Crystal	Space group	System	Theory	Remark	Result	observed
InNbO₄	Cmc2₁	-	DFT-PBE	-	formation energy -2.2 eV/atom	-
Fe₃CoS₂Se₂	Pm	-	PET-OMat-S (machine-learned potential)	without LO-TO splitting	highest zone-center phonon frequency 416 cm-1	-
ScGa2AlO6	R3	-0.75% biaxial strain in the (0001) plane	MACE-MPA-0 (machine-learned potential)	-	volume 10 Å³/atom	-
BaAl2ZrO6	R32	-	SevenNet-l3i5 (machine-learned potential)	-	lowest optical phonon at the zone centre (negative if imaginary) -228.9 cm⁻¹	-
La₂S₂Te	I4/mmm	at a pressure of 2 GPa	DFT-PBEsol	-	lattice constant a 4.472 Å; lattice constant c 13.85 Å; density 5.632 g/cm³; mean distance to the nearest neighbour 2.921 Å	-
TiOH₂	P4/mmm	-	DFT (LDA)	-	calculated band gap 0.0 eV	-
CdPb₃Te₄	Pm3̄m	(001)-plane biaxial strain: +2.4%	DFT-PBEsol	-	density 7.762 g/cm³; mean distance to the nearest neighbour 3.159 Å; shortest distance from Cd to its first shell of neighbours 3.159 Å; longest distance from Cd to its first shell of neighbours 3.246 Å; strain normal to the (001) plane -0.358 %	-
Si5C3	Pm	+2% uniaxial strain along [100], other dimensions held	rSCAN	-	calculated band gap 0.0 eV	-
Ca2HfNbO6	P4/mmm	-	MACE-MPA-0 (machine-learned potential)	-	lowest optical phonon at the zone centre (negative if imaginary) -155.4 cm⁻¹	-
YPbPSe	P4/mmm	-	MACE-MPA-0 (machine-learned potential)	without LO-TO splitting	highest zone-center phonon frequency 170 cm-1	-
ferroelectric LiTaO₃	-	-	DFT (LDA)	-	formation energy -3.2 eV/atom	formation enthalpy -1416 kJ/mol (rhombohedral, powder, 298 K, oxide melt solution calorimetry with thermochemical cycle)
In₃GaTe₄	Pm	-	PBE+D3(BJ)	-	formation energy -0.3 eV/atom	-